compound; symmetry; system; method; result; experiment
barium chromate(V) (Ba3Cr2O8); R-3m; -; RPBE; mean atomic volume 17 A^3/atom; volume 15.74 Å³/atom (diffraction)
scheelite-type zirconium germanate; -; -; r²SCAN+D3; "elastic modulus C33 331 GPa; elastic modulus C44 81.9 GPa; elastic modulus C66 108 GPa"; -
CsYZnSe3; Cmcm; -; PBE+D3; calculated band gap 2.1 eV; band gap 2.29 eV (orthorhombic, single crystal, (001) face)
nickel monoboride (NiB); Cmcm; -; PET-OMATPES (a learned potential that was trained on r²SCAN), at its own relaxed structure and not DFT's; mean atomic volume 8 A^3/atom; volume 8.02 Å³/atom (diffraction)
samarium aluminate perovskite; -; -; revTPSS; E_form -3.4 eV per atom; formation enthalpy -1790 kJ/mol (perovskite, 298 K)
beryllium bromide (BeBr2); Ibam; -; LDA; "lattice parameter along the a axis 5.363 angstrom; length of lattice vector b 10.039 angstrom; unit cell dimension c 5.429 angstrom"; a = 5.569, b = 10.405, c = 5.543 Å (diffraction, on the paper's own axes)
tetragonal CsPb2Br5; -; -; r²SCAN+D4; "aggregate shear modulus 9.96 GPa; E (polycrystalline average) 24.9 GPa; isotropic Poisson ratio ν 0.248; elastic modulus C11 34.9 GPa; elastic modulus C12 20.8 GPa; elastic modulus C13 8.7 GPa"; -
orthorhombic germanium monosulfide; Pnma; -; optB88-vdW; E_form -0.4 eV per atom; formation enthalpy -69 kJ/mol (298 K)
sulvanite (Cu3VS4); -; r2SCAN-optimized structure; an optimally tuned hybrid with spin-orbit coupling; calculated band gap 2.2 eV; optical gap 1.3 eV (at an unstated temperature, by infrared absorption)
portlandite (calcium hydroxide); -; -; vdW-DF-cx; E_form -1.9 eV per atom; formation enthalpy -985.2 kJ/mol (portlandite, 298.15 K)
B2 ZrRu; Pm-3m; -; revPBE+D3; lattice parameter along the a axis 3.221 angstrom; a = 3.253 Å (diffraction)
titanite-type CaSi2O5; C2/c; -; revTPSS; E_form -2.9 eV per atom; CaSi2O5 (P-1): formation enthalpy -2483 kJ/mol, or -3.217 eV per atom (by high-temperature oxide melt calorimetry)
Li2In2SiSe6; Cc; structure relaxed with r2SCAN+rVV10; CAM-B3LYP; calculated direct gap Eg^dir 5.05 eV; band gap 2.54 eV (powder)
K3Ta2AsSe11; Cc; -; optB88-vdW; "lattice parameter along the a axis 14.983 angstrom; length of lattice vector b 12.969 angstrom; unit cell dimension c 9.956 angstrom; interaxial angle β 100.31 °"; -
Ba4Ru3O10; Cmce; -; vdW-DF2; mean atomic volume 16 A^3/atom; -
lithium hydroxide (LiOH); P4/nmm; -; HSEsol; calculated band gap 5.9 eV; -
antifluorite Rb2O; Fm-3m; -; LAK; mean atomic volume 26 A^3/atom; volume 25.52 Å³/atom (diffraction)
Li2In2SiS6; Cc; -; r2SCAN; "lattice parameter along the a axis 12.174 angstrom; length of lattice vector b 7.076 angstrom; unit cell dimension c 12.151 angstrom; interaxial angle β 110.07 °"; a = 12.074, b = 7.022, c = 12.08 Å (single crystal, 296 K, single-crystal diffraction, on the paper's own axes)
CdI2-type iron(II) iodide; -; -; vdW-DF3-opt2; mean atomic volume 30 A^3/atom; -
boron subphosphide (B6P); R-3m; -; r²SCAN+rVV10; binding energy per atom relative to free atoms 6.23 eV per atom; -
cubic nickel diselenide; -; -; PBE; E_form -0.2 eV per atom; formation enthalpy -108.9 kJ/mol (298 K, quoted from Gmelin's Handbook of Inorganic Chemistry)
wurtzite gallium nitride; P6_3mc; -; PBEsol, Reuss's bound at 300 K, on the crystal relaxed again in that; K0 183 GPa; bulk modulus 204 GPa (wurtzite)
Na3Sn2ClF6; R-3c; -; HSE06, corrected for spin-orbit coupling; calculated direct gap Eg^dir 4.57 eV; -
cubic sodium chlorate; -; -; r²SCANh; calculated band gap 7.3 eV; -